DFT (PBEsol) gives Ga2AlP2As [No. 119] a volume per atom of 21.0 Å^3/atom. MACE-MPA-0 (machine-learned potential) gives K2PbSe2O8 [No. 166] a volume per atom of 16.4 Å^3/atom. r2SCAN-L gives Zr8AlIn [P4/m] a volume per atom of 22.3 Å^3/atom. PET-MAD-S 1.6 (machine-learned potential) gives SrNiF6 [No. 166] a volume per atom of 12.1 Å^3/atom. Measurements on it find a volume of 12.02 Å³/atom (diffraction).